{"compound": "ordered HfZr0.5Ti0.5N", "space_group": "Amm2, No. 38", "system": "(010) face, 7.5 Å thick layer", "method": "MACE-MPA-0 (machine-learned potential)", "surface energy γ [J m⁻²]": 2.07}
{"compound": "Rh2In9", "space_group": "P21/c, No. 14", "system": "(001) face, 14.5 Å thick layer", "method": "DFT (PBEsol)", "surface energy γ [J m⁻²]": 0.91}
{"compound": "ZrTi4Ir", "space_group": "C2/m, No. 12", "system": "(010) face, 4.5 Å thick layer", "method": "HSE06 hybrid DFT", "remark": "doubtful: it includes the strain energy of another functional's geometry", "surface energy γ [J m⁻²]": 1.93}
{"compound": "Ni3V2O8", "space_group": "Cmce", "system": "Au substituting for Ni (site 2 of 2), 1 in 6", "method": "r2SCAN+rVV10", "net spin magnetic moment per cell [Bohr magnetons]": 11, "highest spin moment of any atom [Bohr magnetons]": 1.647}
{"compound": "Ga7P2As5", "space_group": "I-4m2, No. 119", "system": "As-site Te (TeAs) (site 3 of 3), 1 out of 10", "method": "HSE06 hybrid DFT", "theoretical largest Eg near the Fermi energy [eV]": 1.399, "theoretical occupied-unoccupied gap [eV]": 0.000}
{"compound": "cadmium germanium nitride", "space_group": "I-42d, No. 122", "system": "(110) face, 6.9 Å thick layer", "method": "DFT (PBEsol)", "EA [eV]": 4.66}
{"compound": "Pt2Ge", "space_group": "P31m, No. 157", "system": "Ge-site Rh (RhGe) (site 1 of 2), 1 out of 9", "method": "DFT (PBEsol)", "substitution energy E_sub [eV]": 2.55}
{"compound": "LaCuO3", "space_group": "R-3c, No. 167", "system": "Cu-site Pb (PbCu), 1 out of 8", "method": "r2SCAN meta-GGA", "remark": "doubtful", "substitution energy E_sub [eV]": 0.37}
{"compound": "Sr4Ca3", "system": "(110)-oriented film, ~10 Å thick ({110} of the parent cubic lattice)", "method": "HSE06 hybrid DFT", "DOS near EF (about ±0.2 eV) [states/eV per atom]": 1.196}
{"compound": "Ti2Cu3Al", "space_group": "Cmmm, No. 65", "system": "(100) face, 4.1 Å thick layer", "method": "BEEF-vdW", "remark": "doubtful: it includes the strain energy of another functional's geometry", "surface energy γ [J m⁻²]": 1.65}
{"compound": "rutile germanium dioxide", "system": "Ge-site Au (AuGe), 1 out of 8", "method": "r2SCAN meta-GGA", "remark": "doubtful", "theoretical largest Eg near the Fermi energy [eV]": 0.677, "experiment": "undoped GeO2 (rutile, P42/mnm): band gap = 4.6 eV (single crystal, spectroscopic ellipsometry)"}
{"compound": "MnFe8Pt2Pd", "space_group": "Pm, No. 6", "system": "neutral Fe-on-Pt antisite defect (FePt) (next to 11 Fe and 1 Mn), pure-element reservoirs, 24-atom supercell", "method": "DFT (PBEsol)", "remark": "not the ground state", "defect formation enthalpy ΔHf [eV]": 0.93}
{"compound": "HgAlSCl", "space_group": "P3m1, No. 156", "system": "(11-20) face, 5.4 Å thick layer", "method": "HSE06 hybrid DFT", "surface energy γ [J m⁻²]": 0.13}
{"compound": "LaCu2", "system": "(110) film, about 13 Å thick, with Au for the outermost Cu", "method": "vdW-DF-cx", "work function [eV]": 2.98}
{"compound": "La5Co2Te", "space_group": "Fmmm, No. 69", "system": "Te-site I (ITe), 1 out of 4", "method": "DFT (PBEsol)", "remark": "doubtful: the cells may differ in a second way, such as a distortion that only some of them made, so their differences needn't come from the stated change", "DOS near EF (about ±0.4 eV) [states/eV per atom]": 1.039}
{"compound": "Hf3Ti3Ge2Si", "space_group": "P31m, No. 157", "system": "neutral Ti vacancy (VTi), 27-site supercell", "method": "mBEEF", "DOS near EF (about ±0.4 eV) [states/eV per atom]": 0.757}